With GGA-PBE, we obtain for Fe2AlB2 (space group Cmmm) (+1% biaxial strain in the (100) plane) a V/N of 9.3 A^3/atom. In experiments on unstrained Fe2AlB2 (Cmmm), the volume is 9.28 Å³/atom (diffraction).
Calculations on Ge1 Hf3 O8 (space group P$\bar{4}$3m, #215) with revTPSS yield a V/N of 10.6 A^3/atom.
With SevenNet-l3i5+D3(BJ) (machine-learned potential), we obtain for Ga2 Se1 Te1 (space group P$\bar{3}$m1, #164) (P$\bar{3}$m1 ordering, 10% unlike pairs) a V/N of 27.6 A^3/atom.
Calculations on Cs2 Li2 O4 Si1 (space group P$\bar{1}$, #2) with PET-OMat-S+D3(BJ) (machine-learned potential) yield a V/N of 15.9 A^3/atom.
With rev-vdW-DF2, we obtain for Cd1 O2 Sn1 (space group P4mm, #99) a V/N of 17.4 A^3/atom.
With Stillinger-Weber (force field), we obtain for Cd1 S1 Se2 Zn2 (space group Cm, #8) (+0.5% strain applied along the [100] axis) a V/N of 23.4 A^3/atom.
Calculations on Sc4GaN5 (space group R-3m) with GGA-PBE yield a V/N of 11.1 A^3/atom.
With GGA-PBE, we obtain for C1 Hf1 N1 Ti1 (space group Cm, #8) a V/N of 11.1 A^3/atom.
With r²SCAN, we obtain for Al3 N1 P2 (space group P3m1, #156) a V/N of 16.8 A^3/atom.
Calculations on BST50 (BaSrTi$_2$O$_6$) (space group Pm, #6) (under 4 GPa pressure) with GGA-PBE yield a V/N of 12.5 A^3/atom.
With GFN1-xTB (tight binding), we obtain for Al2 As3 Ga1 (space group Imm2, #44) a V/N of 22.4 A^3/atom.
With r²SCAN, we obtain for C1 Hf2 N3 Ti2 (space group Cm, #8) a V/N of 10.8 A^3/atom.
Calculations on Ga2 In1 Sb3 (space group Imm2, #44) (+2% biaxial strain parallel to (001)) with PET-MAD-S 1.6 (machine-learned potential) yield a V/N of 31.5 A^3/atom.
Calculations on Al1 Sn1 (space group P6$_3$/mmc, #194) with WC yield a V/N of 23.6 A^3/atom.
With PET-OMat-S (machine-learned potential), we obtain for A15 Mo$_3$Ge a V/N of 15.2 A^3/atom.
With SevenNet-l3i5 (machine-learned potential), we obtain for heptascandium decachloride (Sc$_7$Cl$_{10}$) (space group C2/m, #12) (-1% biaxial strain parallel to (001)) a V/N of 26.0 A^3/atom. When unstrained Sc7Cl10 (C2/m) is measured, the volume is 23.71 Å³/atom (diffraction).